DFT-HSE06 run on rock-salt scandium monoselenide, biaxial ε_∥ = +1%, (001) plane finished: average volume per atom = 20 Å^3/atom; vs experiment: unstrained ScSe (Fm-3m): volume 20.09 Å³/atom (diffraction)
OFR2 run on NbTaSnO6 in Cm, biaxial ε_∥ = +1%, (001) plane finished: average volume per atom = 15 Å^3/atom
r2SCAN+SOC run on SrMgIn2Al in I-4m2 finished: average volume per atom = 26 Å^3/atom
HISS run on CuMnNi2 in C2/c (remark: not the ground state; doubtful) finished: average volume per atom = 13 Å^3/atom
DFT-r2SCAN run on CrW2Ta in Imm2 finished: average volume per atom = 15 Å^3/atom
r2SCAN+SOC run on AlZnY2 in Amm2 finished: average volume per atom = 24 Å^3/atom
DFT-r2SCAN run on BeCd3HgTe5 in P1 finished: average volume per atom = 32 Å^3/atom
DFT-r2SCAN run on ZnAg2SiSe3S in Pmn21 finished: average volume per atom = 23 Å^3/atom
DFT-HSE06 run on Cu3Ti in Fm-3m finished: average volume per atom = 13 Å^3/atom
DFT (LDA) run on In2LaGe2 in P-3m1 finished: average volume per atom = 25 Å^3/atom
DFT-HSE06 run on ZnNa4As2 in R-3m finished: average volume per atom = 27 Å^3/atom
PET-MAD-S 1.6 (machine-learned potential) run on BaSiF6 in R-3m finished: average volume per atom = 13 Å^3/atom; vs experiment: volume 13.08 Å³/atom (diffraction)
DFT-PBEsol run on FePd3Mn4 in P4/mmm finished: average volume per atom = 13 Å^3/atom
DFT-HSE06 run on Fr2AsOCl4F in I4mm, uniaxially strained by -1.6% along [001] finished: average volume per atom = 31 Å^3/atom
BEEF-vdW run on WHfSe2Te2 in P-6m2 finished: average volume per atom = 26 Å^3/atom
PET-OMat-S (machine-learned potential) run on SnIn2CaO6 in R3, external pressure of 6 GPa finished: average volume per atom = 13 Å^3/atom
SCAN+rVV10 run on CdPb2I6 in P-31m finished: average volume per atom = 41 Å^3/atom
DFT (LDA) run on IrRbNaKH6 in F-43m finished: average volume per atom = 14 Å^3/atom
DFT-PBEsol run on CdNaP in P4/nmm finished: average volume per atom = 22 Å^3/atom
r2SCAN+SOC run on CaC2N2SeS in P-1 (remark: doubtful: it relaxed to a cell whose proportions differ from the given one's by over 8%) finished: average volume per atom = 18 Å^3/atom
DFT-PBEsol run on Al3V2 in P4/m finished: average volume per atom = 14 Å^3/atom
DFT-HSE06 run on GaPt2Lu2 in C2/m finished: average volume per atom = 20 Å^3/atom
OFR2 run on AlB2-type scandium diboride finished: average volume per atom = 10 Å^3/atom; vs experiment: volume 10.08 Å³/atom (diffraction)
PET-OMat-S (machine-learned potential) run on RbLi2PS4 in I-42m finished: average volume per atom = 23 Å^3/atom